Calculated properties

r2SCAN, from the optical spectrum gives HfCoGa2 [I4mm] an intraband plasma frequency of 1.26 eV.
r2SCAN+U gives MgMn$_{5}$O$_{8}$ [I$\bar{4}$m2] (remark: without scattering by spins) a κ$_{ph}$,a (300 K, r2SCAN+U BTE) of 16.17 W m⁻¹ K⁻¹, a b-axis κ$_{L}$ at room temperature from the phonon BTE with r2SCAN+U of 16.17 W m⁻¹ K⁻¹, a c-axis lattice thermal conductivity at room temperature from the Boltzmann transport equation with r2SCAN+U of 9.00 W m⁻¹ K⁻¹, a largest principal value of the r2SCAN+U BTE lattice thermal conductivity tensor at room temperature of 16.17 W m⁻¹ K⁻¹ and a κ$_{l}$,avg (300 K, isotopically pure, BTE, r²SCAN+U) of 13.80 W m⁻¹ K⁻¹.
r2SCAN predicts that the KLi$_{2}$P(0001) surface [P6/mmm] has a specific surface energy of 0.46 J m⁻².
r2SCAN predicts that chalcopyrite zinc silicon arsenide [I$\bar{4}$2d] has a bulk modulus of 77 GPa.
r2SCAN gives hexagonal LiZnSb [P63mc] a largest principal value of the r2SCAN BTE lattice thermal conductivity tensor at room temperature of 2.37 W m⁻¹ K⁻¹.
linear response in r2SCAN predicts that Mo$_{2}$Ga$_{2}$C [P6$_{3}$/mmc] has a r2SCAN electron-phonon coupling strength of 0.30.
PBEsol predicts that the YNi$_{2}$Ga$_{5}$(121) surface [Immm] (no spin) has a specific surface energy of 1.22 J m⁻².
r2SCAN gives Li2TiSiO5 [Pnma] a ΔH$_{f}$ of -2.95 eV/atom.
Boltzmann equation in r2SCAN+U gives Ba2SrY2Cu2PtO10 [C2/m] a relative contribution of phonon coherences to the lattice thermal conductivity at room temperature (BTE, r2SCAN+U) of 10.37 % and a mean phonon Γ/ω at room temperature (r2SCAN+U BTE) of 2.02 %.
HSE06 predicts that Th2S3-type titanium(III) oxide has a net magnetic moment μ of 0.00 μ_B/atom.
When NdTiGe (P4/nmm) is measured, the ordered moment is 2.6 μB (for Nd, 2 K, neutron powder diffraction). r2SCAN predicts that NdTiGe [P4/nmm] (remark: 4f moments left out; the magnetic order is undecided) has a highest magnetic moment on any atom of 0.79 μB, a μ$_{0M}$ of 0.28 T, an abs(P(E$_{F}$)) of 21 % and an energy gain of the FM state over the most stable alternative spin configuration of 0.0 meV per magnetic atom.
HSE06 gives KTmO2 [R-3m] (remark: 4f levels left out) a theoretical E$_{g}$ of 5.70 eV.